Computed values

According to HSE06, Zr3SnO7 (zirconium tin oxide) in No. 4 has a computed least direct gap of 4.00 eV and a computed band gap with spin-orbit coupling of 3.87 eV. According to HSE06, In3AsP2 in Cc has a computed least direct gap of 1.07 eV. According to HSE06, Ba3PbTa2O9 (barium lead tantalum oxide) in No. 164 has a computed least direct gap of 3.78 eV. At the HSE06 level, Pb3TiO5 (lead titanium oxide) in No. 11 shows a computed least direct gap of 3.40 eV and a computed band gap with spin-orbit coupling of 2.69 eV. According to HSE06+D3, MgCdSn2P4 in I-4 has a computed least direct gap of 1.92 eV, a computed band gap with spin-orbit coupling of 1.90 eV, a density of 4.27 g/cm³ and an energy above competing phases of 10 meV/atom. According to HSE06, Ag2CdGeTe4 in I-4 has a computed least direct gap of 0.84 eV, a computed band gap with spin-orbit coupling of 0.60 eV, a density of 5.82 g/cm³ and an energy above competing phases of -9 meV/atom. At the HSE06 level, silicon monosulfide in No. 36 shows a computed least direct gap of 0.97 eV. At the HSE06+D3 level, AgCdInS3 (silver cadmium indium sulfide) in No. 20 shows a computed least direct gap of 1.70 eV, a computed band gap with spin-orbit coupling of 1.69 eV, a density of 4.98 g/cm³ and an energy above competing phases of 2 meV/atom. At the HSE06 level, kesterite Cu2BeSnS4 shows a computed least direct gap of 1.77 eV. At the HSE06 level, lithium scandium bromide in No. 5 shows a computed least direct gap of 4.55 eV and a computed band gap with spin-orbit coupling of 4.34 eV. At the HSE06 level, NaCuTe in P4/nmm shows a computed least direct gap of 1.75 eV and a computed band gap with spin-orbit coupling of 1.52 eV. At the HSE06 level, TiGeTe4 in Cmc21 shows a computed least direct gap of 0.86 eV. According to HSE06, CaHf(BO3)2 in No. 148 has a computed least direct gap of 6.99 eV and a computed band gap with spin-orbit coupling of 6.97 eV. At the HSE06 level, rhombohedral Bi2Te3 in R-3m shows a computed least direct gap of 0.70 eV and a computed band gap with spin-orbit coupling of 0.14 eV. Experimentally, Bi2Te3 (R-3m) has a smallest direct gap of 0.18 eV and a band gap of 0.15 eV (300 K). At the HSE06 level, Cu2BeGeSe4 in I-42m shows a computed least direct gap of 0.81 eV. According to HSE06, In2Ti2O7 (indium titanium oxide) in No. 12 has a computed least direct gap of 4.93 eV and a computed band gap with spin-orbit coupling of 4.90 eV. At the HSE06 level, LiGaSi2O6 clinopyroxene in No. 15 shows a computed least direct gap of 6.62 eV, a computed band gap with spin-orbit coupling of 6.48 eV, a density of 3.72 g/cm³ and an energy above competing phases of 39 meV/atom. At the HSE06 level, Cu2InBSe4 in I-4 shows a computed least direct gap of 1.72 eV and a computed band gap with spin-orbit coupling of 1.62 eV. At the r²SCAN level, T′-lanthanum cuprate in No. 139 shows a computed least direct gap of 0.74 eV and a computed band gap with spin-orbit coupling of 0.23 eV. At the HSE06 level, Mg4ZnSe5 in Cmc21 shows a computed least direct gap of 3.38 eV and a computed band gap with spin-orbit coupling of 3.26 eV. According to HSE06, alpha-yttrium fluorosulfide in No. 129 has a computed least direct gap of 2.28 eV. At the HSE06 level, Bi3AlO6 (bismuth aluminum oxide) in No. 36 shows a computed least direct gap of 4.02 eV. At the HSE06 level, Ca3GaAs3 (calcium gallium arsenide) in No. 62 shows a computed least direct gap of 1.00 eV and a computed band gap with spin-orbit coupling of 0.92 eV. According to HSE06, Zn3(BO3)2 in P-1 has a computed least direct gap of 4.95 eV. At the HSE06 level, samarium gallium garnet in No. 230 (remark: 4f levels left out) shows a computed least direct gap of 5.11 eV and a computed band gap with spin-orbit coupling of 5.08 eV. At the HSE06 level, Y3GaO6 (yttrium gallium oxide) in No. 148 shows a computed least direct gap of 6.16 eV. Experiment gives Y3GaO6 (Cmc21) a band gap of 5.49 eV (powder, UV-visible absorption). According to HSE06, dolomite-type MgSn(BO3)2 has a computed least direct gap of 6.00 eV, a density of 4.51 g/cm³ and an energy above competing phases of -6 meV/atom. According to HSE06, ScRhO3 (scandium rhodium oxide) in No. 62 has a computed least direct gap of 2.88 eV. According to HSE06, Bi2OSe2 in No. 129 has a computed least direct gap of 1.13 eV and a computed band gap with spin-orbit coupling of 0.48 eV. According to HSE06, Cu2ZnGeTe2S2 in No. 1 has a computed least direct gap of 1.20 eV and a computed band gap with spin-orbit coupling of 1.07 eV. At the r2SCAN+D4 level, 1T-zirconium diselenide in No. 164 shows a computed least direct gap of 1.41 eV. Measurements on it find a smallest direct gap of 1.61 eV. According to HSE06, PtGeSe in No. 29 has a computed least direct gap of 1.53 eV and a computed band gap with spin-orbit coupling of 0.90 eV.